Calculated properties

InSr2SbO6 (P4/mmm) / r²SCAN / bulk modulus 148 GPa
Al3SbAs2 (P3m1) / PW91 / hole mass (harmonic mean over directions) 0.236 m_e
Ta3N5 (Cmcm), -3.6% biaxial strain in the (001) plane / LDA / hole mass (harmonic mean over directions) 0.495 m_e
VSe2, sheet, -1% uniaxial strain along a shortest lattice vector / GGA-PBEsol (remark: not the ground state) / mean distance to the nearest neighbour 2.458 Å / height between the outermost atoms 3.179 Å / shortest distance from V to its first shell of neighbours 2.458 Å / longest distance from V to its first shell of neighbours 2.464 Å / transverse strain in the plane 0.158 %
LaAg2 (P6/mmm) / rev-vdW-DF2 / lowest optical phonon at the zone centre (negative if imaginary) 76.34 cm⁻¹
bcc aluminum, at 2 GPa / PET-MAD-S 1.6 (machine-learned potential) / elastic constant C11 65.72 GPa / elastic constant C12 107.2 GPa / elastic constant C44 61.26 GPa
Ti4Nb4C5 (Cm), +3.6% biaxial strain in the (001) plane / r²SCAN / density of states within about 0.4 eV of the Fermi level 0.450 states/eV per atom
Cd3Be3SSe5 (P3m1), -4.5% biaxial strain in the (0001) plane / GGA-PBE / volume 21.1 Å³ per atom
Ga2NP (Amm2) / r2SCAN+rVV10 / density of states within about 0.4 eV of the Fermi level 0.081 states/eV per atom
B2 TiCo (Pm-3m) / GGA-PBE / elastic constant C12 117.9 GPa / elastic constant C44 66.90 GPa / largest spin moment on one atom 0.948 μB / Poisson's ratio (Hill average) 0.319 / longitudinal speed of sound in a polycrystal 6.144 km/s / transverse speed of sound in a polycrystal 3.169 km/s [measured: C12 = 129 GPa (rectangular parallelepiped resonance), C44 = 68 GPa (rectangular parallelepiped resonance)]
TaFeSe4, sheet, +3.6% uniaxial strain along a shortest lattice vector, other dimensions held / GGA-PBE / density of states within about 0.2 eV of the Fermi level 0.300 states/eV per atom / energy relative to the unstrained cell 11.29 meV/atom / uniaxial stress, positive in tension 3.018 N/m
Cd2SSe (P3m1) / HSE06 / calculated smallest direct gap 1.644 eV
Zn3PAs (Cmme), at 8 GPa / r²SCAN / lattice constant a 7.764 Å / lattice constant b 8.011 Å / lattice constant c 5.600 Å / density 5.759 g/cm³ / mean distance to the nearest neighbour 2.393 Å / shortest distance from P to its first shell of neighbours 2.370 Å
Ti2AlKO6 (Pmm2) / GGA-PBEsol (remark: doubtful) / hole mass (harmonic mean over directions) 2.712 m_e
Sn5GeSi4 (R3m), -2% biaxial strain in the (11-20) plane / GGA-PBEsol / density of states within about 0.2 eV of the Fermi level 0.173 states/eV per atom / energy relative to the unstrained cell 6.537 meV/atom / mean in-plane stress, positive in tension -2.088 GPa
β-titanium / r²SCAN / volume 17.2 Å³ per atom [measured: volume = 17.68 Å³/atom (298 K, diffraction)]
Cd2SnGeAs4 (P1) / r²SCAN / density 5.473 g/cm³ / mean distance to the nearest neighbour 2.513 Å / lattice constant a 7.344 Å / lattice constant b 7.353 Å / lattice constant c 8.536 Å
Pb2ZrTiO6 (R3m), +1% biaxial strain in the (0001) plane / mBJ / mean electron effective mass 2.10 electron masses
SnSi2C3 (P3m1) / HSE06 / calculated band gap 2.01 eV
TaWN2 (Imm2), +0.5% biaxial strain in the (001) plane / GGA-PBE / density of states within about 0.2 eV of the Fermi level 0.358 states/eV per atom / mean Fermi velocity 5.323 10⁵ m/s / energy relative to the unstrained cell 1.205 meV/atom / mean in-plane stress, positive in tension 3.801 GPa
TiO2-II (Pbcn), -1% uniaxial strain along [010] / LDA / calculated smallest direct gap 2.553 eV [measured: unstrained TiO2 (anatase, I41/amd): smallest direct gap = 3.5 eV]
InCuAg (Imma) / r2SCAN+rVV10 / density of states within about 0.2 eV of the Fermi level 0.260 states/eV per atom
Sc2VN3 (P-3m1), +2.4% uniaxial strain along [11-20] / PET-OMAD-S (machine-learned potential) / energy relative to the unstrained cell 6.877 meV/atom / uniaxial stress, positive in tension 9.109 GPa
Sn3Al2Cd3C2 (P-6m2), at 3 GPa / LDA / density of states within about 0.2 eV of the Fermi level 0.417 states/eV per atom